Within DFT-r2SCAN, PtRh (I41/amd) is found to have a resistivity times mean free path, ρλ (in the basal plane) of 3.734 10⁻¹⁶ Ω m² and a resistivity times mean free path, ρλ (along c) of 4.689 10⁻¹⁶ Ω m². Within DFT-PBE, gallium(III) antimonide (biaxially strained by -1.2% in the (001) plane) is found to have a volume of 29.6 Å³/atom. Within DFT-PBE, hexagonal PtTe (#194) is found to have a volume of 22.2 Å³/atom. Experiment gives PtTe (P63/mmc) a volume of 19.93 Å³/atom (diffraction). rhombohedral GePbSeTe (#160) was studied in PET-OMAD-S (machine-learned potential), where its bulk modulus equals 41 GPa. Within DFT-r2SCAN, SrHgO2 (R-3m) (-0.75% biaxial strain in the (0001) plane) is found to have a calculated smallest direct gap of 3.283 eV. CaZnC2O6 (R-3) was studied in DFT-PBEsol, where its elastic constant C13 equals 69.89 GPa, its elastic constant C33 equals 113.9 GPa, its elastic constant C44 equals 38.71 GPa, its Poisson's ratio (Hill average) equals 0.326, its longitudinal speed of sound in a polycrystal equals 6.683 km/s and its transverse speed of sound in a polycrystal equals 3.393 km/s. tetragonal TaW$_2$ (#139) was studied in DFT-r2SCAN, where its density of states within about 0.2 eV of the Fermi level equals 0.384 states/eV per atom and its mean Fermi velocity equals 8.092 10⁵ m/s. Within GW (G₀W₀@PBEsol), rhombohedral C$_2$SiZr (#160) (+2.25% strain along the [0001] axis, no transverse cell relaxation) is found to have a calculated band gap of 1.33 eV.